First-principles data

PBE predicts that CuPt-ordered InGaSb2 (R3m) has a V/N of 33.3 A^3/atom. r²SCAN+rVV10 predicts that ordered Mg0.6Zn0.4O (No. 166) (P = 4 GPa) has an electron band mass of 0.37 m₀. PBE gives ordered Ba0.5Ca0.5ZrO3 (No. 38) a V/N of 14.9 A^3/atom. GLLB-SC predicts that TiSi2GeO8 (No. 2) (P = 16 GPa) has a computed band gap of 3.97 eV. In experiments on unstrained BaTi2O5 (C2/m), the volume is 12.68 Å³/atom (diffraction). PBE gives barium dititanate (BaTi2O5) (No. 12) (-3% (001) biaxial strain) a V/N of 12.9 A^3/atom. r²SCAN predicts that NaHZr2O5 (No. 8) has an electron band mass of 1.27 m₀. PBE predicts that iron antimonate (FeSbO4) (No. 22) ((100) biaxial strain, ε∥ = +2.4%, ε⊥ = 0) (remark: doubtful: differences from other cells or methods may come from unequal k-meshes, smearings or other settings) has a largest single-site spin moment (m_max) of 3.640 μB. Experimentally, ZrPtSi (Pnma) has a volume of 16.17 Å³/atom (295 K, diffraction). PBE predicts that ZrPtSi (No. 216) has a V/N of 19.2 A^3/atom. As measured, TlGaTe2 (I4/mcm) has a = 8.43, c = 6.858 Å (TlSe type, 298 K, X-ray powder diffraction). r²SCAN gives thallium gallium telluride (TlGaTe2) (No. 140) a crystallographic density Dx of 6.920 g/cm^3, a ⟨dNN⟩ of 2.853 Å, an a-axis lattice constant of 8.590 Å, a unit cell dimension c of 6.886 Å and an average distance from the Ga site to its 4 nearest neighbors of 2.656 Å. Experiment gives AlN (wurtzite, P63mc) a band gap of 6.1 eV (0 K). PBE0@PBE gives layered hexagonal AlN (P63/mmc) (started as P63/mmc) a computed band gap of 5.34 eV. Measurements on ThIr (Cmcm) find a Debye temperature of 177 K (from the heat capacity). r²SCAN gives CrB-type ThIr a vt (polycrystal) of 1.220 km s⁻¹ and a Debye temperature from elastic wave velocities of 144.2 K. PBE+U predicts that AgFeMo2O8 (No. 13) has a formation enthalpy of -1.75 eV/atom.